[MACE-MPA-0 (machine-learned potential)] monoclinic ordered Mg0.25Zn0.75O (space group Cm): volume = 12.3 Å³/atom
[PBEsol] CsCl-type InRh (space group Pm-3m): volume = 16.2 Å³/atom; vs measured: volume 16.32 Å³/atom (diffraction)
[PBEsol] tetragonal Cu2ThGe2 (space group I4/mmm): volume = 17.1 Å³/atom
[PBEsol] monoclinic HfY2GeO7 (space group Cm): volume = 14.9 Å³/atom
[optB88-vdW] monoclinic PtSnSe4 (space group C2/c): volume = 24.9 Å³/atom
[PBEsol] Ni2GeSi (space group P21/m): volume = 12.5 Å³/atom
[PBEsol] trigonal NiMgKO6I (space group P312): volume = 15.0 Å³/atom
[rSCAN] BN (space group F-43m): volume = 5.9 Å³/atom; vs measured: volume 5.91 Å³/atom (diffraction)
[LDA] zinc-blende GaP: volume = 19.7 Å³/atom; vs measured: volume 20.24 Å³/atom (diffraction)
[PBEsol] MnP-type CrP (space group Pnma): volume = 11.7 Å³/atom; vs measured: volume 12.47 Å³/atom (diffraction)
[r²SCAN] orthorhombic GaAl3Te3Se (space group Immm): volume = 23.9 Å³/atom
[PET-MAD-S 1.6 (machine-learned potential)] monoclinic V2Nb2CN3 (space group Cm): volume = 10.0 Å³/atom
[LDA] tetragonal Al2Ga2PN3 (space group I-42m): volume = 12.6 Å³/atom
[r²SCAN] CaSn3SeS3 (space group P4/mmm): volume = 25.0 Å³/atom
[SevenNet-0+D3(BJ) (machine-learned potential)] monoclinic Li8Ge2SO7 (space group Pm): volume = 10.5 Å³/atom
[LDA] Rb2Ca2Cl5Br (space group Cmmm): volume = 29.6 Å³/atom